Simulation summary

BaCaPb (space group P4/nmm, #129) was studied in LDA, where its computed band gap equals 0.00 eV.

Th2N2Se (space group P-3m1, #164) was studied in GGA-PBEsol, where its computed band gap equals 1.22 eV.

Within LDA, a (100)-oriented TiAl5 surface (space group Cmmm, #65) (7.9 Å film) is found to have a computed band gap of 0.00 eV.

A (100) film of CdHgS2 (about 10 Å thick ({110} on the underlying cubic axes), with Se for the outermost S) was studied in GGA-PBEsol, where its computed band gap equals 0.82 eV.

The (100) surface of Y2ScAu (space group Imm2) (5.4 Å film) was studied in SCAN+rVV10, where its computed band gap equals 0.00 eV.

Within rSCAN, ZrSn2S2Se4 (space group Cm) is found to have a computed band gap of 0.59 eV.

a (100)-oriented ScAsTe surface (space group P4/nmm, #129) (5.8 Å film) was studied in HSE12s+SOC, where its computed band gap equals 0.00 eV.

a (0001)-oriented Au2CuZn4 surface (space group R-3m, #166) (13.6 Å film) was studied in HSE06, where its computed band gap equals 0.00 eV.

Within HISS, AgAl3 (space group P4/nmm) is found to have a computed band gap of 0.00 eV.

a (110)-oriented Cr2Ta2C3 surface (space group C2/m, #12) (8.6 Å film) was studied in r²SCAN, where its computed band gap equals 0.00 eV.

Within HSE12+SOC, the (11-20) surface of Ga2PSb (space group P3m1) (8.1 Å film) is found to have a computed band gap of 1.76 eV.

Pb6Te3SeS2 (space group Pmmm) was studied in GAM, where its computed band gap equals 0.57 eV.

A (100)-cut slab of LaRhPdSbAs (about 9 Å thick (on the ordered crystal's own axes), with Ir for the outermost Rh) was studied in HSE03, where its computed band gap equals 0.00 eV.

The (100) surface of Y4SiGeS2 (space group I-4m2) (14.1 Å film) was studied in HSE03, where its computed band gap equals 0.00 eV.

a (001)-oriented Ba2IrO4 surface (space group I4/mmm, #139) (19.8 Å film) was studied in LDA, where its computed band gap equals 0.00 eV. Experiment gives Ba2IrO4 (I4/mmm) a band gap of 0.11 eV (film, 295 K, optical absorption edge).

Within SCAN+rVV10, a (001)-oriented RbBeF3 surface (space group P212121, #19) (6.3 Å film) is found to have a computed band gap of 7.21 eV.

Within SOGGA, the (110) surface of WPt2Cu (space group P4/mmm) (3.9 Å film) is found to have a computed band gap of 0.00 eV.

Within optB88-vdW, NiAu2Sb6 (space group P-31m, #162) is found to have a computed band gap of 0.00 eV.

MnCu2Ga (space group Fm-3m, #225) was studied in HSE06, where its computed band gap equals 0.00 eV.

a (100)-oriented ScHfTi2Sb2 surface (space group I4mm, #107) (9.9 Å film) was studied in r²SCAN+SOC, where its computed band gap equals 0.00 eV.

Within HSE06, a (11-20)-oriented CdHg4Se2Te3 surface (space group R3m, #160) (6.8 Å film) is found to have a computed band gap of 1.48 eV.

Ga5As4Sb (space group I-4, #82) was studied in sX-LDA, where its computed band gap equals 0.90 eV.

a (100)-oriented In4SbTe3 surface (space group I4/mmm, #139) (15.3 Å film) was studied in GGA-PBEsol, where its computed band gap equals 0.00 eV.

Within HSE06+D3(BJ), H2InCl5 (space group P1, #1) is found to have a computed band gap of 4.75 eV.